First-principles data

At the OFR2 level, Sc3InO in Pm-3m (+1% uniaxial strain along [111]) shows a mean atomic volume of 17.3 Å^3/atom.
At the mBEEF level, AlNa2H5 in P4/mmm shows a mean atomic volume of 12.1 Å^3/atom.
At the DFT-PBEsol level, Zn7Pt in Fm-3m (+1.5% isotropic strain within the (110) plane) (remark: doubtful: the k-mesh, or the interpolation on it, may be too coarse) shows a mean atomic volume of 14.1 Å^3/atom.
According to PET-OMAD-S (machine-learned potential), ScCsS2 in P63/mmc (at a pressure of 2 GPa) has a mean atomic volume of 23.8 Å^3/atom.
According to DFT-r2SCAN, Rh3Pu in Pm-3m (+3.6% isotropic strain within the (111) plane) has a mean atomic volume of 16.2 Å^3/atom. In experiments on unstrained Rh3Pu (Pm-3m), the volume is 16.11 Å³/atom (diffraction).
According to r2SCAN+D4, C2H8N2 in P21/c (at 3 GPa) has a mean atomic volume of 6.0 Å^3/atom. Measurements on C2H8N2 (P21/c) at ambient pressure find a volume of 7.48 Å³/atom (296 K, diffraction).
According to DFT-PBEsol, Ga4Au3AgO8 in R-3m has a mean atomic volume of 11.9 Å^3/atom.
According to MACE-MPA-0 (machine-learned potential), LaSiO in R-3m has a mean atomic volume of 19.9 Å^3/atom.
According to DFT-r2SCAN, Ag3ZnCd6Sr in Amm2 (at a pressure of 2 GPa) has a mean atomic volume of 21.4 Å^3/atom.
According to DFT-PBEsol, Hf3Pt in Pm-3n has a mean atomic volume of 18.9 Å^3/atom.
According to DFT-r2SCAN, Hg7S2Te5 in R3m (at a pressure of 2 GPa) has a mean atomic volume of 31.5 Å^3/atom.
At the OFR2 level, Pb3Si2C3 in Fmm2 shows a mean atomic volume of 19.3 Å^3/atom.
At the DFT-r2SCAN level, rubidium tetrathioarsenate in I-43m shows a mean atomic volume of 31.9 Å^3/atom.
At the DFT-PBEsol level, Pt4MgCa2Ge3 in P-4m2 (-3% isotropic strain within the (110) plane) shows a mean atomic volume of 18.6 Å^3/atom.
According to DFT-PBEsol, InNiCoSb in Pmma (-3% isotropic strain within the (100) plane) has a mean atomic volume of 16.4 Å^3/atom.
According to DFT-PBEsol, Al3Hf4 in P6/mmm (+1.5% isotropic strain within the (0001) plane) has a mean atomic volume of 19.1 Å^3/atom.